| Formula | Symmetry | System | Theory | Remark | Result | measured |
|---|---|---|---|---|---|---|
| cesium potassium osmium oxide (Cs2KOsO6) | P-421m, no. 113 | - | r2SCAN | the magnetic order is undecided | net spin moment 0.10 Bohr magnetons per atom | - |
| GeW2O7 | Pnma, no. 62 | - | r²SCAN+U+rVV10 | - | volume 11.9 Å3/atom | - |
| barium calcium platinum arsenide (BaCaPtAs2) | P21, no. 4 | - | r2SCAN | - | ΔEf -1.14 eV per atom | - |
| hafnium tantalum molybdenum selenide (HfTaMoSe6) | P-1, no. 2 | - | r²SCAN+rVV10 | - | volume 23.1 Å3/atom | - |
| SrMnGeO5 | P-3m1, no. 164 | - | r²SCAN+U | - | maximum magnetic moment on an individual atom 2.49 μ_B; volume magnetization μ0M 0.00 T; energy gain of the FM state over the most stable alternative spin configuration -82 meV per magnetic atom | - |
| KFeO2 (potassium monoferrite) | R3, no. 146 | - | r2SCAN | - | net spin moment 0.00 Bohr magnetons per atom | - |
| MoAsO4 | Cc, no. 9 | - | r²SCAN+U | - | K0 65 GPa | - |
| CsGa3Te8Cl12 | R32, no. 155 | start: HSE06 | GW (G0W0 from HSE06) | - | theoretical VBM–CBM gap 3.21 eV | - |
| HfFe4Al8 intermetallic | I4/mmm, no. 139 | - | r2SCAN | - | maximum magnetic moment on an individual atom 1.85 μ_B; volume magnetization μ0M 0.40 T; Fermi-level spin polarization magnitude 12 %; energy gain of the FM state over the most stable alternative spin configuration 8 meV per magnetic atom | - |
| BaBiCuF7 | Pc | - | r2SCAN | - | ΔEf -2.87 eV per atom | - |
| Na2CoAlO4 | P2/c | (121) surface, no spin | r2SCAN | - | surface energy σ 1.00 J/m2 | - |
| FeRu6Sn14 intermetallic | Im-3m, no. 229 | - | r2SCAN | - | net spin moment 0.00 Bohr magnetons per atom | - |
| CaSc3O5 | Cmcm | - | derived from the RPA on formation and cohesion (on r²SCAN's orbitals) | - | E_form(RPA) normalised by the number of O atoms -6.38 eV | - |
| cubic strontium titanium trioxide | Pm-3m, no. 221 | - | derived from r²SCAN and from the RPA on formation and cohesion (on r²SCAN's orbitals) | - | discrepancy in energy of formation between the random-phase approximation and the exchange-correlation functional 0.05 eV per atom | - |
| U2IrZn3 intermetallic | P63/mmc, no. 194 | - | the RPA on the volume (on r²SCAN's orbitals) | - | RPA equilibrium volume 16.81 Å3/atom | - |
| Tl2YOsO7 | Cmmm | - | r2SCAN | - | shear modulus G 67 GPa; elastic modulus (E) 177 GPa | - |
| lutetium iron oxide (LuFeO3) | R3c, no. 161 | - | r²SCAN+U | - | K0 165 GPa | - |
| barium samarium magnesium nitride (Ba2SmMgN3) | Pnma, no. 62 | - | r2SCAN | - | ΔEf -0.91 eV per atom | - |
| Rb2Cr2Te2S | P2/m, no. 10 | - | r²SCAN+rVV10 | - | K0 31 GPa | - |
| lanthanum scandium aluminum oxide (La3Sc2AlO9) | P-1, no. 2 | - | HSE06 | - | theoretical VBM–CBM gap 5.91 eV | - |
| vanadium manganese silicide (VMnSi) | P-62m, no. 189 | - | r2SCAN | - | shear modulus G 95 GPa; elastic modulus (E) 234 GPa | - |
| PtSc2S4 | P-1 | - | r²SCAN+rVV10 | - | density 4.83 g/cm³; energy relative to the most stable decomposition products 68 meV atom⁻¹; cohesive energy (E_coh) 5.50 eV per atom | - |
| barium calcium titanium fluoride (BaCaTiF7) | P21/c, no. 14 | - | r²SCAN+U | - | K0 53 GPa | - |
| titanium platinum phosphide (Ti3PtP2) | Pmma, no. 51 | - | r²SCAN+rVV10 | - | ΔEf -1.14 eV per atom | - |
| copper aluminum oxide (CuAl3O6) | P2/m, no. 10 | - | r2SCAN | - | ΔEf -2.55 eV per atom | - |
| Ba3Pb4Ge2 | P-3m1 | (0001) surface | r2SCAN | - | surface energy σ 0.60 J/m2 | - |
| nickel palladium fluoride (NiPdF4) | P4/mmm, no. 123 | - | r²SCAN+U | - | theoretical VBM–CBM gap 0.89 eV | - |
| Ir2SiO6 | P42/mnm, no. 136 | - | r2SCAN | - | density 9.69 g/cm³; energy relative to the most stable decomposition products 152 meV atom⁻¹; cohesive energy (E_coh) 5.48 eV per atom; density of states at the Fermi level 0.33 per eV per atom | - |
| Ni2MnO2(BO3) | P21/m, no. 11 | - | r²SCAN+U | - | ΔEf -1.85 eV per atom | - |
| Bi4OTe3IF3 | P3m1 | - | r2SCAN | - | density 7.57 g/cm³; energy relative to the most stable decomposition products 152 meV atom⁻¹; cohesive energy (E_coh) 2.98 eV per atom | - |
| CeVO4 (cerium(III) vanadate) | C2/m, no. 12 | - | HSE06 | - | theoretical minimum direct band gap 1.83 eV | CeVO4 (I41/amd): band gap 1.8 eV (powder, diffuse reflectance) |
| Nb2MoTe4 | I4/mmm | - | r²SCAN+rVV10 | - | volume 23.9 Å3/atom | - |